{"formula": "GaB3N2As2", "sg": "Pmm2", "xc": "HSE06+D3", "calculated band-gap energy [eV]": 0.3}
{"formula": "tin monosulfide", "sg": "P2_1/m", "case": "lattice parameters set to SnSe values", "xc": "rVV10", "calculated band-gap energy [eV]": 0.9, "experiment": "unstrained SnS (Pnma): band gap 1.01 eV (powder, diffuse reflectance spectroscopy)"}
{"formula": "MgSb2O6", "sg": "P-31m", "xc": "HSE06", "calculated band-gap energy [eV]": 4.2, "experiment": "MgSb2O6 (P42/mnm): band gap 4.05 eV (powder, UV-vis diffuse reflectance)"}
{"formula": "Nb2Fe2In", "sg": "P4/mbm", "xc": "PBEsol+DMFT", "calculated band-gap energy [eV]": 0.0}